Compound, Space group, Case, Functional, Remark, Result, experiment
trigonal SrPdPO6, "P312, trigonal", -, BLYP, -, mean atomic volume 13.2 A^3/atom, -
hexagonal zinc telluride, "P63mc, hexagonal", (0001)-plane biaxial strain: -1%, bond-order (force field), -, strain-induced change in total energy 1.748 meV atom⁻¹; average in-plane stress (tensile positive) -1.038 GPa, -
orthorhombic Ag7Cu, "Fmmm, orthorhombic", -, r2SCAN meta-GGA, without LO-TO splitting, highest-frequency Γ mode without LO–TO splitting 175 cm^-1, -
In2Ga5N5Sb2, R3m, -, DFT (PBEsol), -, computed band gap 0.00 eV, -
hexagonal LaSH, "P-6m2, hexagonal", -, MACE-MPA-0 (machine-learned potential), -, mean atomic volume 18.3 A^3/atom, -
orthorhombic AgSn2InTe4, "Imma, orthorhombic", "Imma configuration, 62% heteroatomic pairs", TM, -, DOS near EF (about ±0.4 eV) 0.420 states/eV per atom, -
orthorhombic Sc2NiSi4, "Ibam, orthorhombic", -, BLYP, -, DOS near EF (about ±0.4 eV) 0.452 states/eV per atom, -
triclinic Y4Al3GaO12, "P-1, triclinic", -, HSE06+BSE, -, BSE refractive index at 589 nm 2.041, -
trigonal Ba2ZnO3, "P-3m1, trigonal", -, vdW-DF-C09, -, mean atomic volume 16.6 A^3/atom, Ba2ZnO3 (C2/c): volume 17.36 Å³/atom (diffraction)
tetragonal Y4HfRh5, "P4/mmm, tetragonal", -, DFT (PBEsol), -, mean atomic volume 18.8 A^3/atom, -
Ir7Sn, Fm-3m, -, HSE06 hybrid DFT, doubtful: it includes the strain energy of another functional's geometry, ΔEf -0.06 eV/atom, -
monoclinic yttrium disilicide, "C2/m, monoclinic", -, PET-MAD-S 1.6 (machine-learned potential), -, "VRH shear modulus G 42.41 GPa; Hill Young's modulus EH 108.8 GPa; energy relative to the I41/amd phase -8.02 meV atom⁻¹; ν (Hill average) 0.283; polycrystalline longitudinal sound velocity 5.885 km s⁻¹; speed of sound (shear waves, polycrystal) 3.239 km s⁻¹", -
trigonal Ba3Au2Hg2Sb4, "P-3m1, trigonal", -, DFT-LDA, -, computed band gap 0.00 eV, -
cubic CaPbSn2O6, "Fm-3m, cubic", -, r2SCAN meta-GGA, doubtful, reciprocal of the direction-averaged inverse hole effective mass 1.211 m₀, -
tetragonal CoAl2, "I4/mmm, tetragonal", with the lattice vectors of RuAl2, DFT (PBEsol), -, magnetization M 0.08 μB per atom, -
tetragonal iron antimonate, "I41md, tetragonal", (001)-plane biaxial strain: -1.2%, r2SCAN+rVV10, doubtful: the result may have an error that comes from the set-up or the analysis, maximum local spin moment 4.000 μB, -
VSn2SSe5, P3m1, on the lattice of TaSn2SSe5, PBEsol+DMFT, -, largest local d moment surviving at long times in the paramagnet 1.177 μB; largest unscreened (instantaneous) d-shell local moment 2.048 μB; quasiparticle mass enhancement 2.058, -
tetragonal Al5Ni4, "I4/mmm, tetragonal", -, SevenNet-l3i5 (machine-learned potential), -, ΔEf -0.41 eV/atom, -
cubic MnIr3, "Pm-3m, cubic", -, SevenNet-0 (machine-learned potential), -, mean atomic volume 13.9 A^3/atom, -
trigonal TiReS4, "P-3m1, trigonal", at 4 GPa, rev-vdW-DF2, -, DOS near EF (about ±0.4 eV) 0.634 states/eV per atom; spin polarization near the Fermi level 7.97 %; maximum local spin moment 0.380 μB, -
tetragonal LiCuHgSnTe4, "I-4, tetragonal", -, SevenNet-0 (machine-learned potential), -, "second-order elastic constant C44 11.18 GPa; ν (Hill average) 0.374; polycrystalline longitudinal sound velocity 2.701 km s⁻¹; speed of sound (shear waves, polycrystal) 1.211 km s⁻¹; Debye temperature ΘD from the average sound velocity 127.7 K", -
monoclinic HfTaNbWC4, "Cm, monoclinic", under uniaxial strain of -1.5% in the [001] direction, HSE06 hybrid DFT, -, computed band gap 0.00 eV, -
Mn6FeInO2, Fm-3m, -, DFT (PBEsol), -, "second-order elastic constant C44 54.13 GPa; maximum local spin moment 2.886 μB; ν (Hill average) 0.331; polycrystalline longitudinal sound velocity 5.136 km s⁻¹; speed of sound (shear waves, polycrystal) 2.579 km s⁻¹; Debye temperature ΘD from the average sound velocity 376.0 K", -
triclinic Sb4Ta2O11, "P-1, triclinic", -, mBJ, -, reciprocal of the direction-averaged inverse hole effective mass 2.622 m₀, -
Ba6AlPbSb, P-6, -, DFT (PBEsol), -, ΔEf -0.53 eV/atom, -
hexagonal TiAgAl, "P63/mmc, hexagonal", -, HSE06 hybrid DFT, -, DOS near EF (about ±0.2 eV) 0.674 states/eV per atom; VRH shear modulus G 63.59 GPa; Hill Young's modulus EH 162.0 GPa; second-order elastic constant C11 232.2 GPa; second-order elastic constant C12 81.51 GPa; second-order elastic constant C13 64.68 GPa, -
tetragonal PdNi3, "I4/mmm, tetragonal", -, PET-OMat-S (machine-learned potential), -, bulk modulus B0 188 GPa, -
NiSeO3, Pnma, -1.5% biaxial strain in the (001) plane, HSE06 hybrid DFT, not the ground state, magnetization M 0.40 μB per atom, -
rock-salt GaTe, Fm-3m, -0.75% uniaxial strain along [001], MACE-MPA-0 (machine-learned potential), -, strain-induced change in total energy 0.350 meV atom⁻¹; longitudinal stress in uniaxial tension (+) or compression (−) -0.584 GPa, -
tetragonal Ag2CuAl2, "I4/mmm, tetragonal", -, DFT-LDA, -, DOS near EF (about ±0.2 eV) 0.286 states/eV per atom, -
rhombohedral NiGeO3, "R32, rhombohedral", "R32 configuration, 88% heteroatomic pairs", rigid-ion Morse (force field), not the ground state, VRH shear modulus G 111.8 GPa; Hill Young's modulus EH 289.1 GPa; Γ-point frequency of the computational cell's topmost phonon branch 884.0 cm^-1; relative energy vs. the R-3 ordering with 25% heteroatomic pairs 31.09 meV atom⁻¹; ν (Hill average) 0.293; polycrystalline longitudinal sound velocity 7.835 km s⁻¹, -
orthorhombic La4RuMn3, "Pmm2, orthorhombic", -, DFT (PBEsol), -, mean atomic volume 22.8 A^3/atom, -